Calculations on Cu2PdTi2 [P4/nmm] with DFT-r2SCAN yield a shear elastic modulus of 68 GPa and an E-modulus of 177 GPa.

With HSEsol, we obtain for VCa15Sr8Sb16 [Cm] a net magnetization of 0.07 μ_B/atom.

Calculations on HfSiO4 [I41/amd] (spin-unpolarized) with DFT-r2SCAN yield a crystallographic density D_x of 6.97 g/cm3 and a cohesive energy E_c of 7.19 eV per atom. Experiment gives HfSiO4 (hafnon (zircon type), I41/amd) a density of 6.97 g/cm³.

With DFT-r2SCAN, we obtain for V2Mg2O7 (1 1 -1) [C2/c] a surface energy γ of 0.75 J m⁻².

With DFT-r2SCAN, we obtain for RuAgTe4 [P2/m] a bulk modulus B of 36 GPa.

Calculations on AlPd6Y2 [C2/m] with r2SCAN+rVV10 yield an elongation of the equilibrium morphology of 1.01, a flatness of the equilibrium crystal habit of 1.274, a largest {hkl} Wulff area fraction of 26 %, a mean specific surface energy of the Wulff polyhedron of 1.64 J m⁻², an E_form (5 nm NP) of -0.645 eV per atom and a particle sphericity from the Wulff construction of 0.94.

With DFT-r2SCAN, we obtain for Ti10O13 [C2/m] a calculated band gap E_g of 0.00 eV.

With r2SCAN+rVV10, we obtain for In2CuLiTe4 [I-4] an elongation of the equilibrium morphology of 1.15, a flatness of the equilibrium crystal habit of 1, a largest {hkl} Wulff area fraction of 47 %, a mean specific surface energy of the Wulff polyhedron of 0.468 J m⁻², an E_form (5 nm NP) of -0.415 eV per atom and a particle sphericity from the Wulff construction of 0.93.

Calculations on CuBaSiTe3 [Pc] with DD-r2SCANH with spin-orbit coupling yield a calculated band gap E_g of 2.29 eV. In experiments on CuBaSiTe3 (monoclinic), the band gap is 1.65 eV.

With DFT-r2SCAN, we obtain for the (01-12) surface of BiAs [R3m] a surface energy γ of 0.34 J m⁻².

With HSE06+D3, we obtain for Cu3AsTe4 [I-42m] a ΔE_f of -0.03 eV per atom.

Calculations on Ti3Ba3O8 [P4/mmm] with DFT-r2SCAN yield a crystallographic density D_x of 5.85 g/cm3 and a cohesive energy E_c of 6.31 eV per atom.

With DFT-r2SCAN, we obtain for a neutral oxygen vacancy (V_O) in Zr3GeO8 [P-43m] (oxygen chemical potential at its upper limit) a defect formation enthalpy ΔH_f of 4.58 eV.

Calculations on HgCu2GeSe2S2 (1 0 1) [C2] with DFT-r2SCAN yield a surface energy γ of 0.41 J m⁻².

With r2SCAN+rVV10, we obtain for Sr2F5 [Ibam] (remark: the magnetic order is undecided) a maximum local magnetic moment of 0.36 μ_B, a spontaneous magnetization of 0.12 T, a Fermi-level spin polarization magnitude of 100 % and an energy gain of the FM state over the most stable alternative spin configuration of 0.0 meV per magnetic atom.

Calculations on scheelite HfGeO4 with DFT-HSE06 yield a volume of 10.3 Å3/atom. Experimentally, it has a volume of 10.34 Å³/atom (diffraction).